Calculations on tetragonal Li<sub>3</sub>UO<sub>4</sub> [I4/mmm] (+1% uniaxial strain along [100]) with DFT-HSE06 yield a theoretical band gap of 3.4 eV.
With HSEsol, we obtain for tetragonal VPt<sub>3</sub>Zn<sub>2</sub> [P4/mmm] a density of states within about 0.2 eV of the Fermi level of 0.367 states/eV per atom, a shear modulus (Hill average) of 97.72 GPa, a Young's modulus (Hill average) of 256.6 GPa, an elastic constant C11 of 425.5 GPa, an elastic constant C12 of 112.7 GPa and an elastic constant C13 of 170.0 GPa.
With DFT-r2SCAN, we obtain for Cu10SnGe [C2/m] (at 6 GPa) a volume of 12 Å³/atom.
Calculations on orthorhombic BaSrCdCl<sub>6</sub> [Imm2] with DFT-PBEsol yield an energy of formation of -2.0 eV/atom.
With PET-OMat-S (machine-learned potential), we obtain for hexagonal SnGeN<sub>2</sub> [P6<sub>3</sub>/mmc] a volume of 14 Å³/atom.
Calculations on hexagonal Mo<sub>3</sub>WN<sub>4</sub> [P-6m2] (+0.8% uniaxial strain along [11-20]) with DFT-HSE06 yield a density of states within about 0.2 eV of the Fermi level of 0.376 states/eV per atom, an energy relative to the unstrained cell of 1.126 meV/atom and a uniaxial stress, positive in tension of 4.481 GPa.
With PET-OMat-S (machine-learned potential), we obtain for tetragonal Mo<sub>2</sub>PtNi [P4/mmm] a bulk modulus of 245 GPa.
Calculations on L12 AgCu<sub>3</sub> with DFT-r2SCAN yield an energy of formation of 0.1 eV/atom.
With DFT-HSE06, we obtain for tetragonal Sn<sub>2</sub>HfO<sub>4</sub> [P4<sub>2</sub>/mbc] a theoretical band gap of 2.7 eV.
Calculations on rhombohedral V<sub>3</sub>Mo<sub>3</sub>Au<sub>2</sub> [R32] with DFT-PBEsol yield a bulk modulus of 234 GPa.
Calculations on tetragonal CsRbCaCl<sub>4</sub> [I4mm] with DFT-PBEsol yield an energy of formation of -2.2 eV/atom.
Calculations on D022 TaPd<sub>3</sub> (+3% biaxial strain in the (001) plane, other dimensions held) with EAM (force field) yield an energy relative to the unstrained cell of 32.48 meV/atom and a mean in-plane stress, positive in tension of 9.512 GPa.
With PET-OMAD-S (machine-learned potential), we obtain for tetragonal HfIrRh<sub>2</sub> [P4/mmm] a lowest optical phonon at the zone centre (negative if imaginary) of 120.9 cm⁻¹.
With r2SCAN+D3(BJ)-ATM, we obtain for cubic GeSi<sub>5</sub>N<sub>8</sub> [F-43m] (-1.6% uniaxial strain along [111]) an energy relative to the unstrained cell of 5.156 meV/atom and a uniaxial stress, positive in tension of -12.30 GPa.
Calculations on triclinic MgCdZnSe<sub>2</sub>S [P1] with DFT-PBEsol yield a mean electronic relative permittivity of 6.091 and a long-wavelength refractive index (mean over directions) of 2.468.
Calculations on orthorhombic zirconium orthogermanate [Cmmm] with GAM yield a bulk modulus of 184 GPa. Experiment gives ZrGeO4 (I41/a) a bulk modulus of 238 GPa (high-pressure angle-dispersive powder X-ray diffraction).
With DFT-PBEsol, we obtain for trigonal InGaPAs [P3m1] a lowest optical phonon at the zone centre (negative if imaginary) of 51.64 cm⁻¹.
Calculations on orthorhombic Al<sub>3</sub>P<sub>2</sub>As [Imm2] with GFN1-xTB (tight binding) yield an elastic Debye temperature of 423.6 K.
With r2SCAN+SOC, we obtain for hexagonal Zr<sub>6</sub>PtSb<sub>2</sub> [P-62m] (+1.2% biaxial strain in the (11-20) plane) a volume of 22 Å³/atom.
Calculations on hexagonal YCo<sub>3</sub>B<sub>2</sub> [P6/mmm] with DFT-r2SCAN yield a phonon-limited resistivity at 300 K of 17 μΩ cm.
With MACE-MPA-0 (machine-learned potential), we obtain for hexagonal BaSn<sub>2</sub> [P6<sub>3</sub>/mmc] a volume of 36 Å³/atom. In the lab, BaSn2 (P-3m1) shows a volume of 34.65 Å³/atom (293 K, diffraction).
With DFT-HSE06, we obtain for WMoSiGe3 [Cm] (+1% uniaxial strain along [100]) a density of states within about 0.2 eV of the Fermi level of 0.083 states/eV per atom, an energy relative to the unstrained cell of 1.885 meV/atom and a uniaxial stress, positive in tension of 4.130 GPa.
With HSE06+D3(BJ), we obtain for trigonal Ga<sub>3</sub>Al<sub>3</sub>TeSe<sub>2</sub>S<sub>3</sub> [P31m] (+1% biaxial strain in the (0001) plane) a volume of 23 Å³/atom.
With HSE06+D3(BJ), we obtain for monoclinic ditin trioxide [C2/m] (+2% biaxial strain in the (001) plane, other dimensions held) a theoretical band gap of 2.0 eV.